Calculated properties

Q: What does r²SCAN give for YSc₃Pt₄ [P4/mmm]?
A: The volume is 19 Å³ per atom.

Q: What does r²SCAN give for Ti₄Ga₃ [P6₃/m]?
A: The volume is 16 Å³ per atom.

Task: estimate the r²SCAN result for Li₂MnAlS₄ [P2/m].
Answer: volume 16 Å³ per atom

Q: What does r²SCAN give for ZnZr4S8 [R-3m]?
A: The volume is 22 Å³ per atom.

Q: What does r2SCAN+rVV10 give for C₈H₁₆Au₂N₈Zn [C2/m]?
A: The volume is 10 Å³ per atom.
When C8H16Au2N8Zn (C2/m) is measured, the volume is 10.98 Å³/atom (200 K, diffraction).

Q: What does r2SCAN+rVV10 give for RbK₂Au₃Sb₂ [R-3m]?
A: The volume is 30 Å³ per atom.

Task: estimate the r²SCAN result for NbV₂Pt₉ [P4/mmm].
Answer: volume 15 Å³ per atom

Q: What does r²SCAN give for Zr₂VRu₅B₂ [P4/mbm]?
A: The volume is 13 Å³ per atom.

Task: estimate the r²SCAN result for Ba₃LaInW₂O₁₂ [R3m].
Answer: volume 14 Å³ per atom

Q: What does r2SCAN+U give for Li₂CdNiF₆ [R3]?
A: The volume is 11 Å³ per atom.

Task: estimate the r²SCAN result for ZrPt2Ag [P4/mmm].
Answer: volume 17 Å³ per atom

Task: estimate the r²SCAN result for LiCr₂Se₄ [P2/m].
Answer: volume 20 Å³ per atom

Task: estimate the r²SCAN result for TiTa₂Mo₆ [P-31m].
Answer: volume 16 Å³ per atom

Task: estimate the r²SCAN result for SrNi2Cu3 [P6/mmm].
Answer: volume 15 Å³ per atom

Q: What does r²SCAN give for HfNb₆Mo₂ [C2/m]?
A: The volume is 18 Å³ per atom.

Task: estimate the r²SCAN result for Cr₂Pd₉Sb [P4/mmm].
Answer: volume 15 Å³ per atom

Q: What does r²SCAN give for BaTa4O11 [P6322]?
A: The volume is 13 Å³ per atom.

Task: estimate the r2SCAN+rVV10 result for BH₃Se [Pmc2₁].
Answer: volume 12 Å³ per atom

Q: What does r2SCAN+rVV10 give for RbAu₃Se₂ [P-3m1]?
A: The volume is 28 Å³ per atom.
Measurements on it find a volume of 28.17 Å³/atom (diffraction).

Q: What does r²SCAN give for Ir₂Si [Pnma]?
A: The volume is 13 Å³ per atom.

Q: What does r²SCAN give for Mn₂NiPt₆ [Fmmm]?
A: The volume is 14 Å³ per atom.

Task: estimate the r2SCAN+rVV10 result for KYTeS [R3m].
Answer: volume 30 Å³ per atom

Q: What does r²SCAN give for La₁₅Y₄Mg [P4/mmm]?
A: The volume is 37 Å³ per atom.

Q: What does r²SCAN give for Ba₂SrPt₂ [C2/m]?
A: The volume is 35 Å³ per atom.